HgSO4 [Pmn21] / PBEsol / E_f -1.1 eV atom⁻¹ [experimental value: formation enthalpy -707.4 kJ/mol (powder, standard thermochemical table)]
TmPtOS2Cl [P-3m1] / vdW-DF-cx / volume 19 Å³ per atom
ScSeCl [P3m1], temperature: 600, doping: 21 / r²SCAN's bands with HSE06's correction to the gap (with spin-orbit coupling) / calculated band gap (+) or band overlap (−) with spin–orbit coupling 2.90 eV
NaSr3TaO6 [R-3c] / r²SCAN / calculated energy band gap 4.4 eV
LaMgCu2 [P63/mmc] / r²SCAN / E_f -0.1 eV atom⁻¹
NiBi6Br [C2/m] / r²SCAN+rVV10, from the Fermi surface / directionally averaged Drude plasma energy 2.38 eV
CdIn2SiP4 [I-42m] / r²SCAN / density 4.37 g/cm3 / energy relative to competing phases 5 meV atom⁻¹ / E_coh 3.34 eV atom⁻¹
KAgSc2O4 [P-3m1] / an optimally tuned hybrid (PBE-based, with a spin-orbit correction) / calculated smallest vertical gap minus fundamental gap at the optimally tuned hybrid level 0.10 eV